Computed values

Compound & Symmetry & System & experimental value & Theory & Remark & Result \\
\hline
HgZn₂SSe₂ & I4̄m2, #119 & - & - & GGA-PBEsol & - & lowest zone-center optical phonon frequency (negative if imaginary) 29.95 cm^-1; average lattice thermal conductivity at room temperature 1.676 W/m·K; basal-plane (⊥ c) lattice thermal conductivity at room temperature 2.117 W/m·K; isotropic average of the lattice thermal conductivity tensor at room temperature in the absence of isotopic disorder 1.701 W/m·K \\
Ta3Ru2Ga & P4/mmm & - & - & MACE-MPA-0 (machine-learned potential) & - & VRH shear modulus G 71.74 GPa; Young's modulus (Voigt–Reuss–Hill average) 192.3 GPa; elastic stiffness c11 328.3 GPa; elastic stiffness c12 139.6 GPa; elastic stiffness c13 149.4 GPa; elastic stiffness c33 276.4 GPa \\
rock-salt ZrN & Fm3̄m, #225 & at p = 2.5 GPa & - & GGA-PBE & - & N(E) within ~0.2 eV of E_F 0.318 states/eV per atom; mean Fermi speed 10.64 10⁵ m/s \\
Ta₂VN₃ & P6̄m2, #187 & in the unit cell of Ta₂NbN₃ & - & r²SCAN & - & N(E) within ~0.2 eV of E_F 0.057 states/eV per atom \\
L12 LaPd₃ & Pm3̄m, #221 & - & - & PET-OMAD-S (machine-learned potential) & - & polycrystalline longitudinal elastic wave velocity v_l 5.987 km/s; speed of sound (shear waves, polycrystal) 3.254 km/s; elastic Debye temperature θ_D 415.5 K \\
Pb₂SnS₂Se & P3̄m1, #164 & - & - & GGA-PBEsol & - & theoretical density 7.232 g/cm3; mean NN distance 2.936 Å; lattice constant a 4.182 Å; unit-cell parameter c 10.25 Å; mean distance between the tin site and the 6 closest atoms 2.892 Å \\
CaPb₃Se₄ & Pm3̄m, #221 & - & - & PET-OMAD-S (machine-learned potential) & - & speed of sound (shear waves, polycrystal) 1.803 km/s; elastic Debye temperature θ_D 197.7 K \\
TiOs & Pm3̄m, #221 & in the unit cell of HfOs & - & GGA-PBEsol & - & mean NN distance 2.793 Å; mean distance between the titanium site and the 8 closest atoms 2.793 Å \\
cubic diamond (C) & - & at p = 4 GPa & C (diamond, Fd-3m) at ambient pressure: smallest direct gap 7.3 eV (Γ25'v to Γ15c) & GGA-PBE & - & calculated E_g (direct) 5.636 eV \\
AgMo & Cmme & - & - & r²SCAN & - & formation energy per atom 0.3 eV/atom \\
fcc Ir & Fm-3m & - & resistivity 5.3 μΩ cm (fcc, 273 K) & r²SCAN & - & bulk resistivity at room temperature 5 micro-ohm cm \\
rock-salt LiCl & Fm-3m & - & - & optB88-vdW & - & directionally averaged hole effective mass (harmonic mean) 1.354 m_e \\
D022 VAl₃ & - & +2% biaxial strain parallel to (001) & - & LAK & doubtful & N(E) within ~0.2 eV of E_F 0.159 states/eV per atom \\
Rb2Sb2Al2O7 & P-3m1 & - & - & rev-vdW-DF2 & doubtful & directionally averaged hole effective mass (harmonic mean) 3.943 m_e \\
γ-CuTi-type TiAg & - & -1.5% biaxial strain parallel to (001) & unstrained TiAg (P4/mmm): volume 17.17 Å³/atom (diffraction) & EAM (force field) & - & average volume per atom 18 Å³/atom \\
MgNi₂Sb & Fm3̄m, #225 & - & - & LDA & doubtful: differences from other cells or methods may come from unequal k-meshes, smearings or other settings & VRH shear modulus G 50.19 GPa; Young's modulus (Voigt–Reuss–Hill average) 134.6 GPa; elastic stiffness c11 174.3 GPa; elastic stiffness c12 124.8 GPa; elastic stiffness c44 80.18 GPa \\
Pt₂Si₃ & P3̄m1, #164 & - & - & LDA & - & N(E) within ~0.2 eV of E_F 0.429 states/eV per atom \\
ordered K₀.₇₅Li₀.₂₅F & Pm3̄m, #221 & - & - & GGA-PBEsol & - & average volume per atom 17 Å³/atom \\
GaAlBAs3 & P3m1 & - & - & GGA-PBEsol & - & elastic stiffness c33 196.2 GPa; elastic stiffness c44 43.71 GPa; Poisson's ratio (Voigt–Reuss–Hill average) 0.247; calculated Vickers hardness (empirical relation) 7.572 GPa; polycrystalline longitudinal elastic wave velocity v_l 5.654 km/s; speed of sound (shear waves, polycrystal) 3.277 km/s \\
rock-salt NaCl & Fm3̄m, #225 & -1.6% [110] uniaxial strain & unstrained NaCl (rock salt, Fm-3m): density 2.17 g/cm³ & GGA-PBEsol & - & theoretical density 2.232 g/cm3; mean NN distance 2.786 Å; shortest center-to-vertex distance in the Cl coordination polyhedron 2.786 Å; distance from chlorine to the furthest atom in its first coordination sphere 2.802 Å; average strain perpendicular to the loading direction 0.461 % \\
2H-Si & - & - & Si (Fd-3m): volume 20.02 Å³/atom (298 K, diffraction) & GGA-PBEsol & - & average volume per atom 20 Å³/atom \\
Pb₂CdTe₃ & P3̄m1, #164 & - & - & WC & - & K_0 48 GPa \\
Hf₃CN₂ & P3̄m1, #164 & - & - & PET-MAD-S 1.6 (machine-learned potential) & - & lowest zone-center optical phonon frequency (negative if imaginary) 95.18 cm^-1 \\
wurtzite AlN & - & at p = 4.5 GPa & AlN (wurtzite, P63mc) at ambient pressure: band gap 6.2 eV (300 K, direct) & PBE0@PBE & - & calculated band-gap energy 6.4 eV \\